DFT results

1. SnCs2Te4 (space group Pnma, #62): r2SCAN+rVV10 computed minimum vertical band gap in the presence of SOC 0.85 eV
2. IrRhNb2 (space group P4/mmm, #123): r2SCAN meta-GGA Im ε_inter at ħω = 3 eV 23, Im ε_inter at ħω = 5 eV 14
3. BiAg2O3 (space group Pnn2, #34): r2SCAN meta-GGA r²SCAN energy gap without spin-orbit interaction 0.97 eV [experiment: band gap 1.25 eV (orthorhombic Pnn2, ceramic, spectroscopic ellipsometry)]
4. Mg7Li5 (space group C2/m, #12): r2SCAN meta-GGA mean Bader charge on lithium atoms 0.84 e, mean Bader charge on magnesium atoms -0.60 e